Calculated properties

[PBE+D3(BJ)] trigonal ordered Cd0.25Zn0.75O (P3m1), neutral vacancy on the oxygen sublattice (site 2 of 4), 32 atoms/cell: computed largest energy gap near the Fermi level = 0.306 eV, computed energy separation between the highest filled and lowest empty states = 0.306 eV; vs measured: Cd0.25Zn0.75O (alloy, P63mc): band gap = 2.46 eV (film, near-band-edge luminescence)
[PBE0] Y3Al2InN6 (P31m), O substituting for N (next to 1 In and 3 Y), 16.7% O: computed largest energy gap near the Fermi level = 0.879 eV, computed energy separation between the highest filled and lowest empty states = 0.000 eV, total spin magnetic moment of the cell = 0.920 μ_B, largest on-site spin moment = 0.167 μ_B
[vdW-DF-C09] monoclinic AlB3N4 (Pm), neutral vacancy on the boron sublattice (site 3 of 3), 32 atoms/cell (remark: doubtful: the moment doesn't fit the electron count, so bands are partly filled on this k-mesh): computed largest energy gap near the Fermi level = 2.836 eV, computed energy separation between the highest filled and lowest empty states = 0.000 eV
[DFT-LDA] GeSi2 (P3m1): computed largest energy gap near the Fermi level = 0.406 eV, computed energy separation between the highest filled and lowest empty states = 0.406 eV
[HSE06@PBE] monoclinic Cd5HgS3Te3 (Pm), neutral vacancy on the cadmium sublattice (site 2 of 5), 24 atoms/cell: computed largest energy gap near the Fermi level = 0.940 eV, computed energy separation between the highest filled and lowest empty states = 0.940 eV
[DFT-LDA] trigonal Mg4AsBr3Cl2 (P31m), neutral bromine antisite on the chlorine site, 30 atoms/cell: computed largest energy gap near the Fermi level = 1.762 eV, computed energy separation between the highest filled and lowest empty states = 1.762 eV
[HSE06 hybrid DFT] Ga3PAs2 (Cm): computed largest energy gap near the Fermi level = 1.587 eV, computed energy separation between the highest filled and lowest empty states = 1.587 eV
[MS2] LiAlSe2 (R-3m), neutral Al vacancy, 28-atom cell: computed largest energy gap near the Fermi level = 2.026 eV, computed energy separation between the highest filled and lowest empty states = 0.000 eV; vs measured: undoped LiAlSe2 (Pna21): band gap = 3.6 eV (powder, optical band gap)
[RPBE] rhombohedral ordered Sn0.2Si0.8C (R3m): computed largest energy gap near the Fermi level = 1.027 eV, computed energy separation between the highest filled and lowest empty states = 1.027 eV
[PBEsol0] tetragonal HfSnSi2O8 (I-4m2), boron on the silicon site (site 1 of 2), 25% B-doped: computed largest energy gap near the Fermi level = 2.662 eV, computed energy separation between the highest filled and lowest empty states = 1.833 eV, total spin magnetic moment of the cell = 1 μ_B, largest on-site spin moment = 0.223 μ_B
[rSCAN] HfZr2SiO8 (I-4): computed largest energy gap near the Fermi level = 4.553 eV, computed energy separation between the highest filled and lowest empty states = 4.553 eV
[DFT (PBE)] trigonal ordered In0.5Al0.5N (P3m1), scandium on the indium site, substituted fraction x = 1/9: computed largest energy gap near the Fermi level = 1.219 eV, computed energy separation between the highest filled and lowest empty states = 1.219 eV; vs measured: In0.5Al0.5N (alloy, wurtzite, P63mc): optical gap = 2.56 eV (film, sputtered on sapphire, degenerate n-type 10^20-10^21 cm-3, Burstein-Moss shifted)
[DFT (PBE)] CuPt-type In0.5Ga0.5P, mercury on the indium site, substituted fraction x = 1/7: computed largest energy gap near the Fermi level = 0.416 eV, computed energy separation between the highest filled and lowest empty states = 0.000 eV; vs measured: undoped In0.5Ga0.5P (CuPt-ordered, R3m): band gap = 1.85 eV (298 K, ordered alloy, smallest gap observed)
[PBE0] monoclinic YSc3AlN5 (Cm): computed largest energy gap near the Fermi level = 1.947 eV, computed energy separation between the highest filled and lowest empty states = 1.947 eV
[PW91] monoclinic GeSi2O6 (C2), neutral silicon antisite on the germanium site, 36 atoms/cell: computed largest energy gap near the Fermi level = 4.721 eV, computed energy separation between the highest filled and lowest empty states = 4.721 eV
[DFT-LDA] trigonal ZnSiN2 (P3m1), neutral interstitial zinc, 36 atoms/cell: computed largest energy gap near the Fermi level = 0.788 eV, computed energy separation between the highest filled and lowest empty states = 0.788 eV
[HSEsol] Pb2SnBr2I4 (P3m1), neutral I-on-Br antisite (next to 3 Sn), 36-atom cell: computed largest energy gap near the Fermi level = 2.625 eV, computed energy separation between the highest filled and lowest empty states = 2.625 eV
[HSEsol] hexagonal ordered AlSe0.5S0.5 (P-6m2), neutral vacancy on the sulfur sublattice, (0001) biaxial strain ε = +1.5% (indexed on the ordered crystal's axes), 32 atoms per cell: computed largest energy gap near the Fermi level = 1.087 eV, computed energy separation between the highest filled and lowest empty states = 1.087 eV
[AM05] rhombohedral CsCdF3 (R-3m), calcium on the cesium site, ε_biaxial = +3%, strain plane (111) in the ordered-cell basis, doping level 1/8: computed largest energy gap near the Fermi level = 3.020 eV, computed energy separation between the highest filled and lowest empty states = 0.000 eV
[DFT (PBE)] tetragonal PtS (P4_2/mmc), arsenic on the sulfur site, -0.75% equibiaxial strain parallel to (001), As doping level 6.25%: computed largest energy gap near the Fermi level = 0.485 eV, computed energy separation between the highest filled and lowest empty states = 0.000 eV; vs measured: undoped PtS (tetragonal, B17, P42/mmc): optical gap = 0.8 eV (polycrystal)
[HSE06@PBE] rhombohedral Y2O3 (R-3c): computed largest energy gap near the Fermi level = 6.157 eV, computed energy separation between the highest filled and lowest empty states = 6.157 eV; vs measured: Y2O3 (Ia-3): band gap = 5.6 eV (approximate)
[LAK] GeSiO4 (P-421m): computed largest energy gap near the Fermi level = 4.095 eV, computed energy separation between the highest filled and lowest empty states = 4.095 eV
[HSE06 hybrid DFT] tetragonal NiAs2O4 (P4_2/mbc), neutral vacancy on the arsenic sublattice, 28 atoms/cell: computed largest energy gap near the Fermi level = 1.113 eV, computed energy separation between the highest filled and lowest empty states = 1.111 eV, total spin magnetic moment of the cell = 7 μ_B, largest on-site spin moment = 1.725 μ_B
[r2SCAN meta-GGA] tetragonal MgGaAlSe4 (I-4), neutral interstitial magnesium, 35 atoms/cell: computed largest energy gap near the Fermi level = 2.429 eV, computed energy separation between the highest filled and lowest empty states = 0.000 eV
[PBE+D3] rhombohedral ordered Mg0.5Zn0.5O (R-3m), chlorine on the oxygen site, substituted fraction x = 1/14: computed largest energy gap near the Fermi level = 2.441 eV, computed energy separation between the highest filled and lowest empty states = 0.000 eV; vs measured: Mg0.5Zn0.5O (alloy): band gap = 4.5 eV (film, metastable solid solution)
[PBE+D3(BJ)] monoclinic Cd6S3Se2Te (Cm): computed largest energy gap near the Fermi level = 0.456 eV, computed energy separation between the highest filled and lowest empty states = 0.456 eV
[PBE0@PBE] orthorhombic Pb3Se2Te (Immm), neutral selenium antisite on the lead site (site 1 of 2), 30 atoms/cell: computed largest energy gap near the Fermi level = 1.544 eV, computed energy separation between the highest filled and lowest empty states = 1.544 eV
[r2SCAN meta-GGA] tetragonal HfO2 (P4_2/nmc): computed largest energy gap near the Fermi level = 5.291 eV, computed energy separation between the highest filled and lowest empty states = 5.291 eV; vs measured: HfO2 (phase not stated): band gap = 5.68 eV (approximate value)
[r2SCAN+rVV10] SbSeI (Pnma): computed largest energy gap near the Fermi level = 1.633 eV, computed energy separation between the highest filled and lowest empty states = 1.633 eV; vs measured: band gap = 1.61 eV (SbSI type)
[B3LYP+D3(BJ)-ATM] orthorhombic ordered Hf0.25Zr0.25Ti0.5O2 (Cmm2): computed largest energy gap near the Fermi level = 4.170 eV, computed energy separation between the highest filled and lowest empty states = 4.170 eV
[DFT (PBEsol)] tetragonal ordered Ge0.125Si0.875 (P-4m2), neutral oxygen interstitial defect, 32-atom supercell at -3% (001) epitaxial strain: computed largest energy gap near the Fermi level = 0.322 eV, computed energy separation between the highest filled and lowest empty states = 0.322 eV
[PBEsol+D3] orthorhombic GaAl2BP4 (Pmm2), silicon on the boron site, substituted fraction x = 1/4: computed largest energy gap near the Fermi level = 0.676 eV, computed energy separation between the highest filled and lowest empty states = 0.000 eV